Benchmark for spinel CuRh2Se4

Debye temperature
- calculated, r2SCAN: 235 K
- lab: 202 K (cubic spinel, ceramic, calorimetric, low-temperature specific heat)

Lattice constant a
- calculated, PBEsol: 10.22 Å
- calculated, r2SCAN: 10.31 Å
- lab: 10.264 Å (cubic spinel, 300 K, powder XRD)
- lab: 10.27 Å (cubic spinel, ceramic, X-ray diffraction)
- lab: 10.263 Å (spinel)

Superconducting temperature
- calculated, r²SCAN, by McMillan's formula: 6 K
- calculated, r2SCAN: 5.5 K
- calculated, r²SCAN, by Allen and Dynes formula: 6.3 K
- lab: 3.45 K (by electrical resistivity, on a polycrystal)